| Crystal | Symmetry | Case | Functional | Remark | Result | experiment |
|---|---|---|---|---|---|---|
| FeZrCa$_{2}$O$_{6}$ | Fm-3m | same cell size and shape as Sr$_{2}$ZrFeO$_{6}$ | r2SCAN meta-GGA | - | density of states within about 0.2 eV of the Fermi energy 0.382 states/eV per atom; spin polarization near the Fermi level -99.99 %; largest local spin magnetic moment μ$_{spin}$ 1.780 μB | - |
| Pd$_{5}$Ni$_{4}$Co | P-6m2 | same cell size and shape as CoNi$_{4}$Cu$_{5}$ | DFT (PBEsol) | - | density of states within about 0.2 eV of the Fermi energy 1.391 states/eV per atom; spin polarization near the Fermi level -68.52 %; largest local spin magnetic moment μ$_{spin}$ 1.777 μB | - |
| C40 VSi$_{2}$ | - | -1.5% uniaxial strain parallel to [11-20] | rev-vdW-DF2 | - | density of states within about 0.2 eV of the Fermi energy 0.587 states/eV per atom | - |
| SnZrV$_{2}$H$_{2}$ | Pmm2 | - | DFT (PBEsol) | - | density of states within about 0.2 eV of the Fermi energy 0.537 states/eV per atom | - |
| NbSbI | P-6m2 | - | rSCAN | - | density of states within about 0.2 eV of the Fermi energy 0.607 states/eV per atom | - |
| Ni$_{4}$Co$_{2}$Fe | R-3m | - | DFT (PBEsol) | - | density of states within about 0.2 eV of the Fermi energy 1.092 states/eV per atom; spin polarization near the Fermi level -67.42 %; largest local spin magnetic moment μ$_{spin}$ 2.409 μB | - |
| rocksalt InSb | Fm-3m | - | r2SCAN meta-GGA | - | density of states within about 0.2 eV of the Fermi energy 0.610 states/eV per atom; mean Fermi velocity ⟨v$_{F}$⟩ 9.639 10⁵ m/s; arithmetic mean of the Voigt and Reuss shear moduli 20.06 GPa; isotropic Young's modulus in the Voigt–Reuss–Hill (VRH) scheme 53.67 GPa; C11 119.1 GPa; C12 23.05 GPa | InSb (F-43m): shear modulus 22.1 GPa (isotropic average of measured elastic constants); InSb (zincblende, F-43m): Young's modulus 61.9 GPa (isotropic polycrystal average) |
| AgTi$_{2}$ | I4/mmm | - | DFT-LDA | doubtful: the average over energy may be far from the value at the Fermi level itself, and can even change the other way | density of states within about 0.2 eV of the Fermi energy 0.782 states/eV per atom | - |
| Sr2TiNbO6 | I4/m | +1.5% biaxial strain in the (001) plane | AM05 | doubtful | density of states within about 0.2 eV of the Fermi energy 0.208 states/eV per atom; elastic strain energy 5.890 meV/atom; average of the two in-plane principal stresses (tension taken as positive) 5.062 GPa | - |
| Fe6PtMn | P4/mmm | - | DFT (PBEsol) | - | density of states within about 0.2 eV of the Fermi energy 1.083 states/eV per atom; spin polarization near the Fermi level 9.27 %; largest local spin magnetic moment μ$_{spin}$ 2.553 μB | - |
| RuTiBa$_{2}$O$_{6}$ | Amm2 | under biaxial strain of +1.5% in the (001) plane | DFT (PBE) | doubtful | density of states within about 0.2 eV of the Fermi energy 0.383 states/eV per atom; largest local spin magnetic moment μ$_{spin}$ 0.406 μB | - |
| Heusler MnCo$_{2}$Si | - | - | r2SCAN meta-GGA | - | density of states within about 0.2 eV of the Fermi energy 0.275 states/eV per atom; mean Fermi velocity ⟨v$_{F}$⟩ 5.736 10⁵ m/s; spin polarization near the Fermi level 99.83 %; largest local spin magnetic moment μ$_{spin}$ 3.043 μB | ordered moment 3.57 μB (Heusler, for Mn) |
| Ta2NbWMo2 | Cmm2 | - | r²SCAN+SOC | - | density of states within about 0.2 eV of the Fermi energy 0.687 states/eV per atom | - |
| MnP-type SnPd | - | under biaxial strain of +2% in the (100) plane | DFT (PBE) | - | density of states within about 0.2 eV of the Fermi energy 0.285 states/eV per atom | - |
| ReWSe$_{2}$Te$_{2}$ | P3m1 | - | DFT (PBE) | - | density of states within about 0.2 eV of the Fermi energy 0.486 states/eV per atom; spin polarization near the Fermi level 53.53 %; largest local spin magnetic moment μ$_{spin}$ 0.767 μB | - |
| B1 InAs | - | - | DFT (PBEsol) | - | density of states within about 0.2 eV of the Fermi energy 0.556 states/eV per atom; mean Fermi velocity ⟨v$_{F}$⟩ 8.501 10⁵ m/s; arithmetic mean of the Voigt and Reuss shear moduli 30.40 GPa; isotropic Young's modulus in the Voigt–Reuss–Hill (VRH) scheme 80.06 GPa; C11 156.6 GPa; C12 30.89 GPa | InAs (F-43m): shear modulus 30.5 GPa (isotropic average), Young's modulus 74 GPa |